Computed values

formula, symmetry, case, method, result, measured
IrCoPbO6, P312, -, r2SCAN meta-GGA, unit-cell edge length a 5.081 Å; length of lattice vector c 4.842 Å; density 8.501 g/cm3; mean NN distance 1.932 Å, -
C10H16O5, P1, -, rVV10, unit-cell edge length a 5.884 Å; lattice parameter b 6.716 Å; length of lattice vector c 7.192 Å; density 1.430 g/cm3; mean NN distance 1.146 Å; distance from hydrogen to the closest atom in its first coordination shell 0.989 Å, -
C16H15, P-1, -, r2SCAN+D3(BJ), unit-cell edge length a 8.159 Å; lattice parameter b 8.470 Å; length of lattice vector c 8.948 Å; density 1.285 g/cm3; mean NN distance 1.159 Å; distance from carbon to the closest atom in its first coordination shell 1.084 Å, "a = 8.157, b = 8.816, c = 9.173 Å (single crystal, 100 K, single-crystal X-ray diffraction, on the paper's own axes)"
InAl2, P-3m1, (0001) plane strained biaxially by -2%, r2SCAN meta-GGA, unit-cell edge length a 2.949 Å; length of lattice vector c 7.587 Å; density 4.904 g/cm3; mean NN distance 2.868 Å; distance from indium to the closest atom in its first coordination shell 2.949 Å; distance from In to its farthest first-shell neighbor 3.162 Å, -